DFT results

Task: estimate the PET-MAD-S 1.6 (machine-learned potential) result for LiYS₂ (space group R3̄m).
Answer: Hill shear modulus 31.97 GPa, E_Hill 79.16 GPa, second-order elastic constant C11 119.3 GPa, second-order elastic constant C12 29.55 GPa, second-order elastic constant C13 22.32 GPa and second-order elastic constant C33 77.73 GPa

Task: estimate the PBE+U result for SrTlMnO₄ (space group P2₁2₁2₁).
Answer: formation energy -1.98 eV/atom

Task: estimate the PBE+D3 result for ZnGePAs (space group P3m1) (on the lattice of ZnPbPAs).
Answer: computed energy band gap 0.00 eV

Task: estimate the PBEsol result for α-PbF2 (space group Pnma).
Answer: computed min. direct gap 4.463 eV
As measured, PbF2 (Fm-3m) has a band gap of 5.84 eV (298 K, reflectance).